Computed values

alpha-Sn [Fd-3m, No. 227], +1% biaxial strain in the (001) plane by GFN1-xTB (tight binding) => volume 34.6 Å³ per atom [expt.: unstrained Sn (Fd-3m): volume = 34.19 Å³/atom (diffraction)]
NaSn [P4/mmm, No. 123] by DFT-LDA => volume 24.0 Å³ per atom [expt.: NaSn (I41/acd): volume = 29.85 Å³/atom (295 K, diffraction)]
zinc blende AlAs, +1% biaxial strain in the (111) plane by GW (G0W0@PBEsol) => theoretical band gap 1.90 eV [expt.: unstrained AlAs (zinc blende, F-43m): band gap = 2.15 eV (300 K, indirect)]
GaIn2P3 [P3m1, No. 156] by DFT-LDA => energy of formation -0.25 eV per atom
rock-salt MgS [Fm-3m] by GGA-PBEsol => shear modulus (Hill average) 54.96 GPa, Young's modulus (Hill average) 133.6 GPa, elastic constant C11 153.1 GPa, elastic constant C12 40.96 GPa, elastic constant C44 54.22 GPa
AlB2P2As [I-4m2, No. 119] by DFT-LDA => transverse speed of sound in a polycrystal 5.192 km/s, elastic Debye temperature 697.8 K
NbW2CN2 [P-6m2, No. 187] by PET-OMat-S (machine-learned potential) (remark: without LO-TO splitting) => top optical phonon 641 cm⁻¹
D022 NbAl3, at 15 GPa by GGA-PBEsol => volume 14.3 Å³ per atom
Ba3SrN2Br2 [Pm, No. 6] by GGA-PBEsol (remark: doubtful) => mean electronic relative permittivity 5.534, long-wavelength refractive index (mean over directions) 2.352
Co2ZrSi2 [Fmmm, No. 69] by GGA-PBEsol => transverse speed of sound in a polycrystal 4.199 km/s, elastic Debye temperature 588.2 K
GaAlN2 [P3m1, No. 156], +1% biaxial strain in the (11-20) plane by SevenNet-0 (machine-learned potential) => energy relative to the unstrained cell 2.404 meV/atom, mean in-plane stress, positive in tension 3.443 GPa
fluorite-type SrF2 by DFT-LDA => shear modulus (Hill average) 37.86 GPa, Young's modulus (Hill average) 98.96 GPa, elastic constant C11 139.8 GPa, elastic constant C12 58.22 GPa, elastic constant C44 36.04 GPa [expt.: shear modulus = 34.6 GPa (300 K, Hill average of single-crystal elastic constants), Young's modulus = 90 GPa (cubic, polycrystal, 293 K, isotropic average from single-crystal data), C11 = 124 GPa (single crystal), C12 = 43.05 GPa (fluorite, single crystal, 300 K, ultrasonic), C44 = 30.4 GPa (single crystal)]
SnSiO4 [I-4, No. 82] by LAK => volume 17.9 Å³ per atom
half-Heusler TiNiSn [F-43m, No. 216] by PW91 => lowest optical phonon at the zone centre (negative if imaginary) 215.7 cm⁻¹
SiSn [P-6m2], +1.5% biaxial strain in the (0001) plane by r²SCAN => strain normal to the (0001) plane -0.432 %
Zr2TaC2N [P-3m1, No. 164] by r²SCAN => density of states within about 0.2 eV of the Fermi level 0.260 states/eV per atom, shear modulus (Hill average) 189.7 GPa, Young's modulus (Hill average) 462.4 GPa, elastic constant C11 514.2 GPa, elastic constant C12 132.8 GPa, elastic constant C13 168.9 GPa
HfZrCN [P4/mmm, No. 123] by r²SCAN => resistivity at 300 K 13.6 μΩ cm
GaBPSb [P3m1, No. 156], +3% biaxial strain in the (0001) plane by GLLB-SC => mean electron mass 0.25 electron masses
MgCdS2 [P-4m2, No. 115], +3% biaxial strain in the (001) plane by GGA-PBEsol => strain normal to the (001) plane -4.813 %
ScGaN2 [R-3m, No. 166] by r²SCAN => volume 10.5 Å³ per atom
AlBP2 [P-4m2, No. 115] by HSE => theoretical band gap 1.40 eV
NaNCO [R3m, No. 160], -2% biaxial strain in the (11-20) plane by PET-OMat-S (machine-learned potential) => energy relative to the unstrained cell 2.523 meV/atom, mean in-plane stress, positive in tension -1.425 GPa
Cu3AlGa2O6 [C2/m, No. 12] by GGA-PBEsol => shear modulus (Hill average) 68.09 GPa, Young's modulus (Hill average) 180.4 GPa, highest zone-centre vibration of the computed cell 720.9 cm⁻¹, energy of mixing from CuGaO2 and CuAlO2 in the R-3m structure 4.966 meV/atom, Poisson's ratio (Hill average) 0.325, longitudinal speed of sound in a polycrystal 6.667 km/s
rutile SnO2 [P42/mnm, No. 136], +1.5% biaxial strain in the (001) plane by optB86b-vdW => theoretical band gap 0.69 eV [expt.: SnO2 (P42/mnm): band gap = 3.5 eV (n-type electrode)]